First-principles data

Crystal	Space group	Case	expt.	Theory	Result
MgCd2Zn3Se6	P3m1	fixed MgCd2Zn3S6 cell	-	HSE06	calculated bandgap energy 2.17 eV
CsMg4P3	P4/mmm	-	-	PBEsol	incompressibility 31 GPa
Sr2MoWO8	I-4	-	-	r2SCANh	calculated bandgap energy 5.17 eV
GaAl3N4	P-4m2	-2.4% isotropic strain within the (001) plane	Al0.75Ga0.25N (alloy, wurtzite, P63mc): band gap = 5.25 eV (film, 300 K, deep-UV photoluminescence)	sX-LDA	calculated bandgap energy 4.06 eV